Calculated properties

Crystal, Symmetry, System, Functional, Remark, Volume [Å³/atom], observed
Al3P2N, "Imm2, #44", -, PBEsol, -, 16.5, -
β-cristobalite silica, "I-42d, #122", +1.5% biaxial strain parallel to (001), PET-OMAD-S (machine-learned potential), -, 15.6, unstrained SiO2 (P3221): volume = 12.55 Å³/atom (diffraction)
SrPd2P2, "I4/mmm, #139", -, LDA, -, 16.8, volume = 17.48 Å³/atom (diffraction)
rock-salt CsF, Fm-3m, -, LDA, -, 24.4, volume = 27.11 Å³/atom (diffraction)
TiAgPt2, "P-6m2, #187", -, LDA, -, 15.0, -
Al, Fm-3m, +1% biaxial strain in the (110) plane, RPBE, "doubtful: the k-mesh, or the interpolation on it, may be too coarse", 16.8, unstrained Al (Fm-3m): volume = 16.60 Å³/atom (diffraction)
GaAlN2, P4/mmm, -3% uniaxial strain along [001], r2SCAN, -, 8.7, -
rutile tin dioxide, -, +1.5% biaxial strain parallel to (001), PBEsol, -, 12.4, unstrained SnO2 (P42/mnm): volume = 11.97 Å³/atom (diffraction)
marcasite-type FeSe2, Pnnm, -, PBEsol, -, 15.9, volume = 16.61 Å³/atom (diffraction)
delafossite LaCuO2, "R-3m, #166", pressurized to 8 GPa, PBE+U, -, 17.4, LaCuO2 (R-3m) at ambient pressure: volume = 18.10 Å³/atom (diffraction)
Pb2MgWO6 (lead magnesium tungstate), "Fm-3m, #225", -, PBEsol, -, 12.6, Pb2MgWO6 (Pnma): volume = 12.90 Å³/atom (diffraction)
LiScS2, "R-3m, #166", pressurized to 2 GPa, optB88-vdW, -, 17.4, -